Formula; Symmetry; System; Theory; Remark; Result; observed
CoGe2; Pnnm; using the IrGe2 cell parameters; r2SCAN; -; lowest optical phonon at the zone centre (negative if imaginary) 51.03 cm⁻¹; -
ordered Cs0.25Rb0.75Sr0.5Ca0.5As; Fmm2; -; r2SCAN; -; computed band gap 1.5 eV; -
antiperovskite Ba3SnO; Pm-3m; -; CAM-B3LYP; -; volume 33 Å³ per atom; volume = 32.34 Å³/atom (diffraction)
Pb4AtI7; Cm; -; HSE06; doubtful: it includes the strain energy of another functional's geometry; energy of mixing from PbAt2 and PbI2 in the P63mc structure 0.256 meV/atom; -
VTa; P4/nmm; using the VW cell parameters; r2SCAN; -; resistivity at 300 K 24 μΩ cm; -
AgSc3As2Se2; P-4m2; -; LDA; -; hole mass (harmonic mean over directions) 0.933 m_e; -
Ti4Co7Ni; P2/m; at 20 GPa; r2SCAN; -; "longest distance from Ti to its first shell of neighbours 2.790 Å; change in volume -7.274 %"; -
Ir2InSn; P4/mmm; -; LDA; -; volume 17 Å³ per atom; -
AlBN2; R3m; at 15 GPa; r2SCAN; doubtful; lattice thermal conductivity along the c axis at 300 K 57.73 W/(m K); -
YNiSb; F-43m; (001) biaxial strain, ε = -3.6%; LDA; -; "energy relative to the unstrained cell 44.79 meV/atom; mean in-plane stress, positive in tension -10.70 GPa"; -
PdNiSn4; R-3m; on the lattice of CoNiSn4; PET-OMat-S (machine-learned potential); -; lowest optical phonon at the zone centre (negative if imaginary) 46.77 cm⁻¹; -
HfSnPt2Se8; P2/m; +1.2% uniaxial strain along [100]; vdW-DF-cx; -; "energy relative to the unstrained cell 0.915 meV/atom; uniaxial stress, positive in tension 1.040 GPa"; -